{"formula": "Na2Te2Zn", "sg": "Ibam", "xc": "r²SCAN+rVV10", "static dielectric constant": 11.0}
{"formula": "Sr2MgMoO6", "sg": "I4/m", "xc": "HSE06", "calculated bandgap [eV]": 3.65, "experiment": "band gap 2.7 eV (powder, diffuse reflectance)"}
{"formula": "Y5Ru2Ge", "sg": "I4/mcm", "xc": "r2SCAN", "calculated bandgap [eV]": 0.00}
{"formula": "ZrTe", "sg": "P-6m2", "xc": "r²SCAN+rVV10", "volume [A^3/atom]": 24.0, "experiment": "volume 23.68 Å³/atom (diffraction)"}
{"formula": "SnBrF", "sg": "P21", "xc": "r²SCAN+rVV10", "volume [A^3/atom]": 23.2}
{"formula": "Ba2Mg2GeN4", "sg": "Ibam", "case": "temperature: 300, bands: hse06, carriers: electrons, doping: 19", "xc": "strained cells' levels (r²SCAN, without spin-orbit coupling)", "conduction-band deformation potential [eV]": 1.9}
{"formula": "Pb2GeF8", "sg": "C2/m", "xc": "r2SCAN", "high-frequency dielectric constant": 2.67, "wavenumber of the lowest optical phonon at the Γ point [1/cm]": 59, "highest optical phonon frequency for q → 0 including the nonanalytic term [1/cm]": 687, "lowest polar phonon frequency [1/cm]": 71, "static birefringence": 0.96}
{"formula": "LaRh2Si", "sg": "Cmcm", "xc": "r2SCAN", "volume [A^3/atom]": 18.8}
{"formula": "Nb2In7C", "sg": "R-3m", "xc": "r2SCAN", "mass per unit volume [g/cm^3]": 7.56, "cohesive energy of the solid [eV per atom]": 3.91, "electronic density of states at the Fermi level N(EF) [per eV per atom]": 0.355}
{"formula": "HgO4S", "sg": "Pmn2_1", "xc": "HSE06", "remark": "without LO-TO splitting", "highest optical phonon frequency at Γ [1/cm]": 1165}
{"formula": "PtSe4Zr", "sg": "P-3m1", "xc": "r²SCAN+rVV10", "remark": "without LO-TO splitting", "highest optical phonon frequency at Γ [1/cm]": 265}
{"formula": "LuAgS2", "sg": "I41md", "xc": "r²SCAN+rVV10", "static dielectric constant": 20.3}